Task: estimate the vdW-DF-cx result for InGa5Te3Se3 (Cm) (+0.5% biaxial strain parallel to (001)).
Answer: theoretical Eg 1.1 eV

Task: estimate the HSE06+D3 result for Bi2Sb4SeTe8 (Cm) (+3.6% biaxial strain parallel to (001)).
Answer: theoretical Eg 0.4 eV

Q: What does LDA give for MgNi2Sb (Fm-3m)?
A: The theoretical Eg is 0.0 eV.

Q: What does HSE give for YAg2Ga2 (I4/mmm) (at a pressure of 2.5 GPa)?
A: The theoretical Eg is 0.0 eV.

Q: What does r²SCAN give for Ti4AuTl3 (P4/mmm)?
A: The theoretical Eg is 0.0 eV.

Task: estimate the r²SCAN result for Rb2Ga2PbSn (P4mm).
Answer: theoretical Eg 0.0 eV

As measured, C10H4N4S4 (P21/c) at ambient pressure has an optical gap of 2.61 eV (powder, diffuse reflectance).
Task: estimate the DD-RSH-CAM result for C10H4N4S4 (P2_1/c) (at a pressure of 6 GPa).
Answer: theoretical Eg 2.6 eV

Q: What does PBEsol+D3(BJ) give for Ag2CdSiSe3Te (Cm) (at 1 GPa)?
A: The theoretical Eg is 0.2 eV.

Task: estimate the HSE result for La2Ni4AuSi3 (P-4m2).
Answer: theoretical Eg 0.0 eV

Q: What does HSE give for YTa7O19 (P-6c2) (+1.5% biaxial (0001) strain at constant perpendicular cell length)?
A: The theoretical Eg is 4.7 eV.

Q: What does HSE give for Sc4Ag2HgAl (R-3m) (at the lattice parameters of Sc4Ag2ZnAl)?
A: The theoretical Eg is 0.0 eV.

Q: What does GGA-PBEsol give for WTiO4 (Pnna)?
A: The theoretical Eg is 0.0 eV.

Task: estimate the HSE06+D3 result for W2MoSe3STe2 (P1) (P1 configuration, 46% heteroatomic pairs).
Answer: theoretical Eg 1.4 eV

Task: estimate the HISS result for NbWCr2 (Fm-3m).
Answer: theoretical Eg 0.0 eV

Q: What does HISS give for TaCoSe5 (Cmcm) (uniaxially strained by +2.25% along [100], zero transverse strain)?
A: The theoretical Eg is 0.0 eV.

When YCoGa5 (P4/mmm) is measured, the band gap is 0 eV (a metal, no gap).
Q: What does HISS give for YCoGa5 (P4/mmm)?
A: The theoretical Eg is 0.0 eV.

Task: estimate the HISS result for C6H14O5 (C2) (at a pressure of 3 GPa).
Answer: theoretical Eg 8.5 eV

Q: What does HLE17 give for ordered Cd0.25Zn0.75Pt (I4/mmm)?
A: The theoretical Eg is 0.0 eV.

Q: What does HSE06+D3(BJ) give for C10H2CuF12O4 (P-1) (at 2 GPa)?
A: The theoretical Eg is 3.7 eV.

In the lab, unstrained VB2 (P6/mmm) shows a band gap of 0 eV (a metal, no gap).
Q: What does HSE give for VB2 (R-3m) (on the lattice of CrB2)?
A: The theoretical Eg is 0.0 eV.

Task: estimate the MN12-SX result for C8H4N2Se2 (P2_1/c) (at a pressure of 1.5 GPa).
Answer: theoretical Eg 3.6 eV

Q: What does AM05 give for Ti5WRu4 (P4/mmm)?
A: The theoretical Eg is 0.0 eV.

Task: estimate the HSE result for LiCaLuF6 (P3) (uniaxially strained by +1.6% along [1-100], zero transverse strain).
Answer: theoretical Eg 10.1 eV

Q: What does r²SCAN give for Bi2Si3O9 (P63/m) (-1.5% biaxial strain in the (10-10) plane)?
A: The theoretical Eg is 4.2 eV.